First-principles data

orthorhombic Al3Ga2PAs4 in Imm2 was studied in LDA, where its theoretical bandgap energy equals 1.17 eV. In experiments on bulk SrTe (Fm-3m), the smallest direct gap is 3.6 eV (optical spectroscopy). Within HISS+SOC, the (10-10) surface of hexagonal SrTe in P63/mmc (4.0 Å film) is found to have a theoretical bandgap energy of 2.60 eV. A slab model of the (100) surface of Ni4Pd (about 7 Å thick ({211} on the underlying cubic axes)) was studied in PBEsol+DMFT, where its theoretical bandgap energy equals 0.00 eV. The (100) surface of tetragonal Al2Au2Y in I4/mmm (10.2 Å film) was studied in TM, where its theoretical bandgap energy equals 0.00 eV.